Computed values

rhombohedral BiZnAsSe (No. 160) | DFT-HSE06 | volume 30.1 Å³ per atom
Sb3AlN3P (P3m1) | SOGGA (remark: doubtful: it relaxed to a cell whose proportions differ from the given one's by over 8%) | volume 17.8 Å³ per atom
tetragonal AgEuSeF (No. 129), uniaxial strain ε = +3% along [110] | DFT-r2SCAN | density of states within about 0.2 eV of the Fermi level 2.374 states/eV per atom | spin polarisation near the Fermi level 99.33 % | largest spin moment on one atom 6.809 μB | energy relative to the unstrained cell 3.581 meV/atom | uniaxial stress, positive in tension 1.866 GPa
orthorhombic CSi7 (No. 38) | GFN1-xTB (tight binding) | volume 19.1 Å³ per atom
rhombohedral GeAs2S2Te2 (No. 160) | r2SCAN+rVV10 | lowest optical phonon at the zone centre (negative if imaginary) -61.87 cm⁻¹
rhombohedral ordered TiS1.75Te0.25 (No. 160) | DFT-HSE06 | formation energy -1.36 eV per atom
hexagonal MgCa3 (No. 187) | BEEF-vdW | formation energy 0.04 eV per atom
chalcopyrite GaAgS2 (No. 122), uniaxial strain ε = -0.75% along [001] | N12 | volume 21.0 Å³ per atom; vs observed: unstrained GaAgS2 (I-42d): volume 21.15 Å³/atom (diffraction)
TiSi3C4 (P-4m2) | DFT (LDA) (remark: doubtful: it includes the strain energy of another functional's geometry) | formation energy -0.12 eV per atom
quartz (SiO2) (No. 154), P = 12 GPa | Vashishta (force field) | volume 10.0 Å³ per atom; vs observed: SiO2 (P3221) at ambient pressure: volume 12.54 Å³/atom (diffraction)
tetragonal TlCs4F5 (No. 79) | HISS | theoretical band gap 6.33 eV
Cu8PdPt (P4/m), on the lattice of Ir8PdPt | optB88-vdW | density of states within about 0.2 eV of the Fermi level 0.403 states/eV per atom